Computed values

Within r2SCAN, the (100) face of BaLaAu$_{4}$ (space group I$\bar{4}$m2, No. 119) (film thickness 8.4 Å) is found to have a work function Φ of 3.07 eV. Within r2SCAN+D3(BJ), a sheet of CuAlTe2 (space group Pm) (2 layers) is found to have an ionization energy of 4.63 eV. Within r2SCAN, Sc$_{2}$PtPdGa$_{4}$ (space group Amm2, No. 38) is found to have a lattice parameter along the a axis of 6.485 Å, a b lattice parameter of 4.239 Å, a cell parameter along the c axis of 9.783 Å, a ρ$_{calc}$ of 8.278 g/cm^3, a mean NN distance of 2.615 Å and a shortest interatomic distance of 2.547 Å. Within HSE06, Cs$_{2}$NaLi$_{3}$As$_{2}$ (space group Pm, No. 6) is found to have a calculated width of the largest electronic gap close to E$_{F}$ of 1.136 eV and a calculated energy gap between occupied and unoccupied states of 1.136 eV. Within mBEEF, the (10-10) surface of BaPd2Ga (space group P63/mmc) (7.6 Å film) (remark: doubtful) is found to have an average DOS within approximately ±0.2 eV of the Fermi level of 0.675 states/eV per atom. The neutral point defect Cr$_{\mathrm{Co}}$ in CrMn$_{2}$Co (space group P4/mmm, No. 123) (cell size N$_{atoms}$ = 32) was studied in PBEsol (remark: doubtful), where its average DOS within approximately ±0.4 eV of the Fermi level equals 0.820 states/eV per atom, its spin polarisation of the electronic states near the Fermi level equals 21.45 %, its net spin magnetisation per cell equals 34.11 Bohr magnetons and its largest local spin magnetic moment μ$_{spin}$ equals 2.246 Bohr magnetons. Within PBEsol, Cl substituting for O (site 3 of 4) in LiSb3O8 (space group P21/c) (3.12% Cl) is found to have a calculated width of the largest electronic gap close to E$_{F}$ of 0.924 eV and a calculated energy gap between occupied and unoccupied states of 0.000 eV. Y$_{8}$Si$_{3}$Te$_{3}$Se (space group R$\bar{3}$m, No. 166) was studied in SG4, where its average DOS within approximately ±0.4 eV of the Fermi level equals 0.421 states/eV per atom. The (100) face of YZn$_{2}$Ga$_{2}$ (space group I4/mmm, No. 139) (film thickness 10.1 Å) was studied in r2SCAN+D3(BJ)-ATM (remark: doubtful), where its average DOS within approximately ±0.2 eV of the Fermi level equals 0.488 states/eV per atom. Within HSE12, the (11$\bar{2}$0) face of LiO (space group P$\bar{6}$m2, No. 187) (film thickness 6.2 Å) is found to have a calculated E$_{g}$ of 4.21 eV. Experiment gives bulk LiO (P63/mmc) an optical gap of 3.0 eV (powder, 295 K, UV/Vis diffuse reflectance). Within HSE06, a (100) thin film of AlB$_{2}$P$_{2}$As (roughly 9 angstroms thick, using the ordered phase's crystallographic axes, outermost arsenic atoms replaced by antimony) is found to have an average DOS within approximately ±0.2 eV of the Fermi level of 0.095 states/eV per atom. Within r2SCAN, Ge substituting for As (site 1 of 2) in Al7P5As2 (space group R3m) (1 in 8) is found to have a substitution energy E$_{sub}$ of 2.10 eV. Within HSE06, the point defect Re$_{\mathrm{Mn}}$ in V$_{2}$MoMn (space group P4/mmm, No. 123) (1 of 8 replaced) is found to have a substitution energy E$_{sub}$ of -2.41 eV. The (110) face of La$_{3}$Pd (space group Cmcm, No. 63) (film thickness 7.3 Å) was studied in HSE06 (remark: doubtful: it includes the strain energy of another functional's geometry), where its γ$_{surf}$ equals 0.90 J/m^2. Within r2SCAN, the (100) face of PdCu$_{5}$ (space group Cmmm, No. 65) (film thickness 7.3 Å) is found to have a mean NN distance of 2.492 Å, an extent of the slab's atomic coordinates along the surface normal of 5.582 Å and a shortest interatomic distance of 2.455 Å. The neutral point defect Si$_{\mathrm{Ni}}$ in SrNi$_{2}$Si$_{2}$N (space group I4/mmm, No. 139) (cell size N$_{atoms}$ = 30) was studied in OFR2, where its average DOS within approximately ±0.4 eV of the Fermi level equals 0.344 states/eV per atom. Within r2SCAN+D3(BJ)-ATM, the point defect Sb$_{\mathrm{Te}}$ (site 1 of 4) in In$_{8}$Te$_{4}$Se$_{3}$S (space group P3m1, No. 156) (1 of 12 replaced) is found to have a substitution energy E$_{sub}$ of 1.50 eV. Within HISS, Zr$_{2}$TiIr$_{2}$In$_{3}$ (space group Amm2, No. 38) is found to have a calculated E$_{g}$ of 0.00 eV. Ba3Sr3ZrO8 (space group C2/m) was studied in PBEsol (remark: doubtful: two programs disagree under PBEsol), where its Sr$_{6}$ZrO$_{8}$–Ba$_{6}$ZrO$_{8}$ mixing energy (Fm$\bar{3}$m endmembers as reference) equals 24.91 meV per atom. Within r2SCAN+D3(BJ), ordered Mg$_{0.25}$Zn$_{0.75}$O (space group P2$_{1}$/m, No. 11) is found to have a ΔE$_{f}$ of -1.93 eV per atom. Ti$_{4}$GaC$_{2}$S (space group P$\bar{6}$m2, No. 187) was studied in r2SCAN, where its calculated E$_{g}$ equals 0.00 eV. MnNi$_{2}$Ga$_{3}$ (space group P4/mmm, No. 123) was studied in PBEsol+DMFT, where its largest screened d-shell local moment in the paramagnetic phase equals 2.876 Bohr magnetons and its largest instantaneous d-shell moment m$_{inst}$ equals 3.201 Bohr magnetons. Within HISS, the point defect Nb$_{\mathrm{Ta}}$ in TaMnPt$_{2}$ (space group I4/mmm, No. 139) (1 of 9 replaced) is found to have an average DOS within approximately ±0.4 eV of the Fermi level of 0.349 states/eV per atom, a spin polarisation of the electronic states near the Fermi level of -35.48 %, a net spin magnetisation per cell of 30.88 Bohr magnetons and a largest local spin magnetic moment μ$_{spin}$ of 4.127 Bohr magnetons. The (110) face of ScPdCuSn (space group F$\bar{4}$3m, No. 216) (film thickness 6.8 Å) was studied in BLYP, where its average DOS within approximately ±0.2 eV of the Fermi level equals 0.722 states/eV per atom.